compound  symmetry  system  functional  remark  E_vac − E_CBM [eV]  lab value
molybdenum(IV) telluride  No. 187  freestanding sheet, 3-layer  HISS+SOC  doubtful  3.91  MoTe2 (P63/mmc): electron affinity = 4.14 eV (film, 5.6 nm, UPS valence edge combined with the Tauc gap)
rubidium mercury bromide RbHgBr3  No. 12  (0 0 1) surface plane, 10.2 Å thick  MS0  -  3.64  -
AsGa3In2Sb4 (1 0 0)  No. 44  8.7 Å thick  PBEsol  -  3.98  -
KCd2F5  Immm  (100) surface, 7.0 Å film  PBEsol  -  3.68  -
barium metavanadate (0 1 0)  No. 14  10.6 Å thick  optPBE-vdW  -  4.51  -
GeSe3Sr (0 0 1)  No. 12  14.1 Å thick  MS-B86bl  -  3.22  -
Ga2O7Si2 (1 1 0)  No. 12  9.7 Å thick  r2SCAN  -  4.43  -
cadmium monoxide (0001)  No. 194  7.1 Å thick  r²SCAN+rVV10  -  4.72  -
B2C2Sr (1 0 0)  No. 127  5.4 Å thick  HSE06  -  2.39  -
Ge4SSe4Sn (11-20)  No. 160  7.9 Å thick  HSE06  -  3.79  -
indium gallium aluminum oxide InGa2AlO6  No. 15  (1 1 0) surface plane, 13.0 Å thick  sX-LDA  -  4.54  -
silver tetrathioarsenate (1 0 0)  No. 31  3.9 Å thick  HISS  -  3.26  -
rubidium manganese mercury chloride Rb2MnHgCl6  No. 225  (1 0 0) surface plane, 10.8 Å thick  HISS  not the ground state  4.67  -
GeN2Sr (0 0 1)  No. 14  7.9 Å thick  r²SCAN+SOC  -  1.62  -
HfS3Se3Zr2  No. 146  freestanding sheet, layer number N = 1  LDA  doubtful  5.43  -
HgF2  Fm-3m  (110) surface, 21.5 Å film  r²SCAN+SOC  -  6.15  -
ordered Ba0.5Ca1.5Ge (0 1 0)  No. 26  9.0 Å thick  PBEsol  -  2.60  -
CsBiSTe  R3m  (11-20) surface, 6.5 Å film  HLE17  -  4.20  -
BiSF  P3m1  sheet, 1 layer  LDA  doubtful  5.21  -
GaAlSSe2  Cc  (010) surface, 17.2 Å film  HSE12s+SOC  -  3.61  -
orthorhombic silicon diphosphide  No. 62  freestanding sheet, 3-layer  HSE06+D3(BJ)  -  4.01  -
cesium ytterbium chloride Cs2YbCl4  No. 139  (1 0 0) surface plane, 10.6 Å thick  HSE06  -  1.10  -
Mg2CdHgSe4  P3m1  (11-20) surface, 4.3 Å film  PBEsol  -  3.71  -
Ge2Pt3SiTi3 (1 0 0)  No. 44  4.2 Å thick  HSE06  -  3.83  -